PbS, sheet; GGA-PBE; ionization energy: 4.54 eV
Ru3NiGeSi3 in Pm, monoclinic; SevenNet-l3i5 (machine-learned potential); bulk modulus B: 191 GPa
TiNbSiGe in Pmm2, orthorhombic; r2SCAN meta-GGA; lattice constant a: 3.585 Å; unit-cell edge length b: 7.581 Å; unit-cell edge length c: 4.658 Å; density ρ: 6.334 g cm⁻³; average nearest-neighbour interatomic distance: 2.603 Å; minimum distance from Nb to its nearest neighbors: 2.572 Å
LiF in Fm-3m, +1.6% uniaxial strain along [001], other dimensions held; DFT-LDA; electron effective mass: 0.96 m₀
α-cristobalite silicon(IV) oxide; GGA-PBE; energy per atom referenced to the P6222 structure: -11.97 meV/atom
rhombohedral perovskite cesium tribromogermanate, under biaxial strain of +1% in the (0001) plane; WC; calculated energy band gap: 1.52 eV
Hg6SSe5 in R3, rhombohedral; Stillinger-Weber (force field); volume: 27.6 Å^3/atom
K2PdF4 in I4/mmm; MACE-MPA-0 (machine-learned potential); bulk modulus B: 40 GPa
GeSiCSn in P3m1, trigonal; PET-OMat-S (machine-learned potential); volume: 19.0 Å^3/atom
rock-salt rubidium chloride in Fm-3m, cubic; PET-OMat-S (machine-learned potential); bulk modulus B: 14 GPa [experiment: bulk modulus 16.3 GPa (rock salt, 298 K, adiabatic, from single-crystal elastic constants, ultrasonic pulse)]
Sr3HfSn2O9 in P4/mmm; GGA-PBE (remark: doubtful: it includes the strain energy of another functional's geometry); formation enthalpy: -2.54 eV atom⁻¹
Ge5Si3 in P3m1, +0.5% biaxial strain in the (0001) plane; Tersoff (force field); E_strain: 0.629 meV/atom; average in-plane stress (σ_xx + σ_yy)/2 (tensile > 0): 0.947 GPa
rock-salt silver monochloride in Fm-3m, cubic, at the lattice parameters of AgBr; PBE+D3; calculated energy band gap: 0.91 eV [experiment: unstrained AgCl (Fm-3m): band gap 3.2 eV (indirect)]
boron nitride in Fmm2, orthorhombic, under biaxial strain of +1.2% in the (010) plane; rev-vdW-DF2; calculated minimum direct energy gap: 4.409 eV [experiment: BN (hexagonal (h-BN), P63/mmc): smallest direct gap 6.4 eV (film, 300 K, photocurrent spectroscopy)]
W2Mo2Se7Te in Pm; r²SCAN+D3(BJ); electron effective mass: 0.71 m₀
magnesium silicon diphosphide in Pna21, orthorhombic; GGA-PBE; volume: 21.5 Å^3/atom [experiment: MgSiP2 (I-42d): volume 20.65 Å³/atom (diffraction)]